compound, space group, case, method, remark, result, expt.
Cs₄HfTiCl₁₂, "R3̄m, no. 166", -, PBEsol, -, density 3.631 g/cm³; mean distance to the nearest neighbour 2.663 Å; lattice constant a 7.263 Å; lattice constant c 35.54 Å; mean distance from the Ti site to its 6 nearest neighbours 2.340 Å, -
NaZn₄As₃, "P4/mmm, no. 123", -, r²SCAN, -, density 5.102 g/cm³; mean distance to the nearest neighbour 2.627 Å; lattice constant a 4.084 Å; lattice constant c 9.939 Å; mean distance from the Na site to its 20 nearest neighbours 3.752 Å, -
MnP-type PtGe, "Pnma, no. 62", -, PBEsol, -, density 13.74 g/cm³; mean distance to the nearest neighbour 2.487 Å; lattice constant a 5.742 Å; lattice constant b 3.710 Å; lattice constant c 6.074 Å; mean distance from the Pt site to its 10 nearest neighbours 2.735 Å, "a = 5.732, b = 3.701, c = 6.088 Å (diffraction, on the paper's own axes)"
NbMoCSi, "R3m, no. 160", -, r²SCAN, -, density 6.974 g/cm³; mean distance to the nearest neighbour 2.273 Å; lattice constant a 3.130 Å; lattice constant c 19.27 Å; mean distance from the Nb site to its 3 nearest neighbours 2.174 Å, -
NiCu, "R3̄m, no. 166", -, PBE, -, density 8.915 g/cm³; mean distance to the nearest neighbour 2.498 Å; lattice constant a 2.522 Å; lattice constant c 24.80 Å; mean distance from the Ni site to its 12 nearest neighbours 2.513 Å, -
tetragonal BaTiO₃, "P4mm, no. 99", -, r²SCAN, -, density 5.982 g/cm³; mean distance to the nearest neighbour 2.095 Å; lattice constant a 3.981 Å; lattice constant c 4.085 Å; mean distance from the Ba site to its 8 nearest neighbours 2.808 Å, "density = 6 g/cm³ (perovskite, approximate), a = 3.992 Å (perovskite)"
CsCl-type TiZn, -, -, PBE, -, density 6.034 g/cm³; mean distance to the nearest neighbour 2.725 Å; lattice constant a 3.147 Å; mean distance from the Ti site to its 8 nearest neighbours 2.725 Å, a = 3.146 Å (B2 (CsCl type))
SiGe, P63/mmc, -, LDA, -, density 4.813 g/cm³; mean distance to the nearest neighbour 2.592 Å; lattice constant a 3.728 Å; lattice constant c 5.774 Å; shortest distance from Si to another atom 2.592 Å, -
Lu₃Mn₃Ga₂Si, "P6̄, no. 174", ferromagnetic (0001) sheets with alternating magnetization, PBEsol, -, density 9.161 g/cm³; mean distance to the nearest neighbour 2.651 Å, -
Ca₂RuO₄, "I4/mmm, no. 139", -, PBE, -, density 4.559 g/cm³; mean distance to the nearest neighbour 2.044 Å; lattice constant a 3.819 Å; lattice constant c 12.25 Å; mean distance from the Ca site to its 9 nearest neighbours 2.629 Å, -
VMoH, "Cm, no. 8", -, PBEsol, -, density 7.982 g/cm³; mean distance to the nearest neighbour 1.778 Å; lattice constant a 4.435 Å; lattice constant b 3.118 Å; lattice constant c 4.451 Å; β of the conventional cell 90.37 °, -
K₅SCl₃, "P6̄2m, no. 189", -, LDA, -, density 1.603 g/cm³; mean distance to the nearest neighbour 2.915 Å; lattice constant a 9.747 Å; lattice constant c 4.205 Å; mean distance from the S site to its 6 nearest neighbours 2.986 Å, -
Pd₂Ge, "P6₃/mmc, no. 194", -, PBEsol, -, density 10.81 g/cm³; mean distance to the nearest neighbour 2.570 Å; lattice constant a 4.261 Å; lattice constant c 5.578 Å; mean distance from the Pd site to its first shell of neighbours 2.758 Å, "Pd2Ge (Fe2P type, P-62m): density = 10.69 g/cm³ (X-ray density)"
MnPbSTe, "R3m, no. 160", -, PBEsol, not the ground state, density 7.246 g/cm³; mean distance to the nearest neighbour 2.770 Å; lattice constant a 4.027 Å; lattice constant c 20.65 Å; mean distance from the Mn site to its 6 nearest neighbours 2.737 Å, -
PbMgS₂, "R3m, no. 160", -, LDA, -, density 4.561 g/cm³; mean distance to the nearest neighbour 2.513 Å; lattice constant a 4.028 Å; lattice constant c 22.98 Å; mean distance from the Mg site to its 4 nearest neighbours 2.439 Å, -
BaSrSnTiO₆, "Pmm2, no. 25", -, LDA, -, density 6.387 g/cm³; mean distance to the nearest neighbour 2.098 Å; lattice constant a 5.603 Å; lattice constant b 5.627 Å; lattice constant c 4.020 Å; mean distance from the Sn site to its 6 nearest neighbours 2.030 Å, -
L21 Ni₂MnGa, -, -, PBEsol, -, density 8.562 g/cm³; mean distance to the nearest neighbour 2.480 Å; lattice constant a 5.726 Å; mean distance from the Ni site to its 8 nearest neighbours 2.480 Å, "density = 8.09 g/cm³ (L21, powder, X-ray density from cell 5.835 A, X-ray diffraction), a = 5.822 Å (L2_1, single crystal)"
LiPbH₃, "Pm3̄m, no. 221", -, PBEsol, -, density 6.894 g/cm³; mean distance to the nearest neighbour 2.025 Å; lattice constant a 3.740 Å; mean distance from the Pb site to its 12 nearest neighbours 2.645 Å, -
stannite-type Ag₂ZnSnS₄, -, -, r²SCAN, -, density 4.783 g/cm³; mean distance to the nearest neighbour 2.411 Å; lattice constant a 5.482 Å; lattice constant c 12.20 Å; shortest distance from Sn to another atom 2.426 Å, "a = 5.786, c = 10.829 Å (pirquitasite, stannite type); Ag2ZnSnS4 (pirquitasite, I-4): density = 4.822 g/cm³ (calculated from X-ray cell, X-ray diffraction)"
VN, "Fm3̄m, no. 225", -, PBEsol, -, density 6.383 g/cm³; mean distance to the nearest neighbour 2.037 Å; lattice constant a 4.073 Å; mean distance from the V site to its 6 nearest neighbours 2.037 Å, "density = 6.04 g/cm³ (cubic), a = 4.13 Å (B1 (rock-salt), approximate composition)"
CaLaAlO₄, "I4mm, no. 107", -, r²SCAN, -, density 5.304 g/cm³; mean distance to the nearest neighbour 2.056 Å; lattice constant a 3.703 Å; lattice constant c 12.33 Å; mean distance from the Ca site to its 9 nearest neighbours 2.561 Å, -
Ag₂TaNbO₆, "R3, no. 146", -, PBE, -, density 7.767 g/cm³; mean distance to the nearest neighbour 2.032 Å; lattice constant a 5.569 Å; lattice constant c 13.98 Å; mean distance from the Ag site to its 6 nearest neighbours 2.609 Å, -
SrSnHf₂O₆, "Pmm2, no. 25", -, PBEsol, -, density 7.903 g/cm³; mean distance to the nearest neighbour 2.107 Å; lattice constant a 4.081 Å; lattice constant b 5.799 Å; lattice constant c 5.854 Å; mean distance from the Sn site to its first shell of neighbours 2.201 Å, -
LiPbTiH₆, "P4/nmm, no. 129", -, PBE, -, density 4.228 g/cm³; mean distance to the nearest neighbour 1.899 Å; lattice constant a 5.253 Å; lattice constant c 7.629 Å, -
PtNiSi, "F4̄3m, no. 216", -3% equibiaxial strain in (110), PBEsol, -, density 11.69 g/cm³; mean distance to the nearest neighbour 2.309 Å; shortest distance from Si to its first shell of neighbours 2.299 Å; longest distance from Si to its first shell of neighbours 2.408 Å; strain normal to the (110) plane 3.566 %, -
RuPt₂Ni₃Si₃, "Amm2, no. 38", -, PBEsol, -, density 11.29 g/cm³; mean distance to the nearest neighbour 2.315 Å; lattice constant a 3.582 Å; lattice constant b 9.996 Å; lattice constant c 6.173 Å; mean distance from the Pt site to its 15 nearest neighbours 2.790 Å, -
ZrNbN₂, "P4/mmm, no. 123", -, LDA, -, density 8.034 g/cm³; mean distance to the nearest neighbour 2.221 Å; lattice constant a 3.142 Å; lattice constant c 4.441 Å; shortest distance from Nb to another atom 2.221 Å, -
Zr₂AgIn, "P4mm, no. 99", -, LDA, -, density 8.386 g/cm³; mean distance to the nearest neighbour 2.941 Å; lattice constant a 3.501 Å; mean distance from the Zr site to its 14 nearest neighbours 3.180 Å, -
TiTaO4, P-4m2, -, r²SCAN, -, density 7.902 g/cm³; mean distance to the nearest neighbour 1.971 Å; lattice constant a 3.464 Å; lattice constant c 5.128 Å; mean distance from the Ti site to its 4 nearest neighbours 1.991 Å, -
BeCdZnTe₃, "P3m1, no. 156", -, PBE, -, density 5.377 g/cm³; mean distance to the nearest neighbour 2.597 Å; lattice constant a 4.339 Å; lattice constant c 10.79 Å; mean distance from the Be site to its 4 nearest neighbours 2.564 Å, -
KCdI₃, "Pm3̄m, no. 221", -, r²SCAN, -, density 4.209 g/cm³; mean distance to the nearest neighbour 3.218 Å; lattice constant a 5.944 Å; mean distance from the Cd site to its 6 nearest neighbours 2.972 Å, -
Sr₂TiSnO₆, "P4/mmm, no. 123", "P4/mmm ordering, 67% unlike pairs", PBEsol, -, density 5.759 g/cm³; mean distance to the nearest neighbour 2.130 Å, -